Computed values

Calculations on Ba3Cd2Sb4 (C2/m) with r²SCAN+D4+SOC yield a theoretical bandgap energy of 0.00 eV.
Calculations on BaTe3 (P-421m) with r2SCAN (remark: doubtful) yield a static dielectric constant of 20.6.
Calculations on TaMo2N3 (R32) with HSE12s yield a theoretical bandgap energy of 0.00 eV.
With HISS, we obtain for AgAlSiSe4 (I-4) (+2% uniaxial strain along [001], other dimensions held) a theoretical Eg^dir of 3.634 eV.
With OFR2, we obtain for InBNAs (R3m) (+3% shear strain between [1-100] and [0001]) a N(E) within ~0.2 eV of EF of 0.035 states/eV per atom, a strain energy Es of 1.892 meV per atom and a shear stress component of 1.319 GPa.
With PBEsol, we obtain for MgCd3Se2Te2 (Cmm2) (remark: without LO-TO splitting) a highest phonon wavenumber at q = 0 (without LO–TO splitting) of 271 1/cm.
With r2SCAN, we obtain for Rh3Al5 (P4mm) a basal-plane resistivity due to electron-phonon scattering at 300 K of 10.16 μΩ-cm, a phonon resistivity ρph parallel to c at T = 300 K of 24.52 μΩ-cm, an electron-phonon interaction constant lambda of 0.349 and an electronic MFP λe (T = 300 K) of 9.553 nm.
Calculations on La2Br4ICl (Amm2) with HSE06+BSE (remark: doubtful) yield a binding energy Eb of the lowest-energy direct exciton of 0.949 eV and a spectral position of the lowest-energy bright exciton of 2.949 eV.
Calculations on MgSO4 (magnesium sulfate) (Cmcm) (at 2.5 GPa) with HSE06 yield a theoretical bandgap energy of 7.97 eV.
Calculations on SeO2 (selenium dioxide) (Pmc21) (+1% uniaxial strain along [010]) with r²SCAN+D3(BJ) yield a cell volume per atom of 14.2 Å³/atom. In the lab, unstrained SeO2 (P42/mbc) shows a volume of 14.58 Å³/atom (139 K, diffraction).
Calculations on SnBi4S7 (P-3m1) with vdW-DF2 (remark: without LO-TO splitting) yield a highest phonon wavenumber at q = 0 (without LO–TO splitting) of 236 1/cm.
With r2SCAN, we obtain for AgAlS2 (silver aluminum sulfide) (C2/c) a minimum optical phonon frequency ω_min at the Γ point (imaginary modes negative) of -39.04 1/cm.
With r²SCAN+rVV10, we obtain for CrSbF6 (R-3) (+3% shear strain between [1-100] and [0001]) a theoretical bandgap energy of 2.79 eV.
With PBEsol, we obtain for SnPb3Te4 (Pm-3m) an isotropic shear modulus μ (Hill approximation) of 28.00 GPa, an aggregate Young's modulus Y (VRH) of 69.79 GPa, a highest zone-center phonon frequency of the computed cell of 85.96 1/cm, an enthalpy of mixing ΔH_mix from the Fm-3m end members PbTe and SnTe of 5.096 meV per atom, a Hill-averaged Poisson ratio of 0.246 and a longitudinal wave velocity of the polycrystalline aggregate of 3.243 km/s.
With r2SCAN, we obtain for W2MoPt (P4/mmm) a ρλ along the c-axis of 6.655 10⁻¹⁶ Ω m².
With r²SCAN+D3(BJ), we obtain for SnF4 (I-43m) (at 6 GPa) (remark: doubtful) a ⟨dNN⟩ of 1.944 angstrom and an average Sn-site bond length (4 nearest neighbors) of 1.944 angstrom.
With PET-MAD-S 1.6 (machine-learned potential), we obtain for CuZn6 (Fm-3m) a formation enthalpy of 0.00 eV per atom.
Calculations on KNaBa2Br6 (R3) with HSE06 yield a theoretical Eg^dir of 5.688 eV.
With MACE-MPA-0 (machine-learned potential), we obtain for AgSn (P4/nmm) a formation enthalpy of 0.03 eV per atom.
Calculations on HfV2C (Cmmm) (on the lattice of HfTi2C) with MVS (remark: doubtful: the cells may be in different spin or electronic states, so their differences needn't come from the stated change) yield a N(E) within ~0.2 eV of EF of 0.716 states/eV per atom and an average electron speed at the Fermi level of 2.590 10⁵ m/s.
Calculations on HfS3 (hafnium trisulfide) (P21/m) (+3% uniaxial strain along [100]) with rVV10 yield a cell volume per atom of 21.4 Å³/atom.
Calculations on Ca2V2O7 (calcium pyrovanadate) (C2/m) with PBEsol (remark: without LO-TO splitting) yield a highest phonon wavenumber at q = 0 (without LO–TO splitting) of 921 1/cm.
Calculations on Sc2S3 (scandium(III) sulfide) (C2/c) with GW (G0W0@PBEsol) yield a theoretical Eg^dir of 2.401 eV. As measured, Sc2S3 (Fddd) has a band gap of 2.8 eV.
Calculations on MnSTe (F-43m) with LAK (remark: doubtful: it includes the strain energy of another functional's geometry) yield a formation enthalpy of -0.10 eV per atom.
Calculations on Cs6AgAu3I2 (I4mm) with PBEsol yield a cell volume per atom of 40.1 Å³/atom.
With r2SCAN, we obtain for Sn2GeSi (P3m1) a formation enthalpy of 0.21 eV per atom.
Calculations on RhPdCuAl (F-43m) (at 12 GPa) with optB88-vdW yield a minimum optical phonon frequency ω_min at the Γ point (imaginary modes negative) of 190.4 1/cm.
With r²SCAN-L, we obtain for V2GeO (R3m) a cell volume per atom of 11.5 Å³/atom.
Calculations on SrO2 (Cmcm) (on the lattice of CaO2) with PBEsol yield a minimum optical phonon frequency ω_min at the Γ point (imaginary modes negative) of -44.20 1/cm.
With r2SCAN, we obtain for WIr2 (Cmcm) (on the lattice of WNi2) a ⟨dNN⟩ of 2.550 angstrom and an average Ir-site bond length (12 nearest neighbors) of 2.574 angstrom.
Calculations on K2AlGaS4 (C2) with PBEsol yield an electron effective mass of 0.34 m_e.
Calculations on CsRbOsO4 (I-4) with HISS+SOC yield a minimum optical phonon frequency ω_min at the Γ point (imaginary modes negative) of 55.58 1/cm.